| Formula | Symmetry | Method | Remark | Result | lab value |
|---|---|---|---|---|---|
| LaLuFe2O6 | No. 155 | r2SCAN | - | volume 11.7 Å³ per atom | - |
| RbKMgH4 | I4mm | r2SCAN | - | mean electron mass 0.47 electron masses | - |
| CdI2-type HfS2 | - | rev-vdW-DF2 | - | computed band gap 0.91 eV | band gap 2.0 eV (1T layered) |
| Ti3Cu | I4/mmm | EAM (force field) | doubtful: it relaxed to a cell whose proportions differ from the given one's by over 8% | elastic constant C44 61.25 GPa; Poisson's ratio (Hill average) 0.357 | - |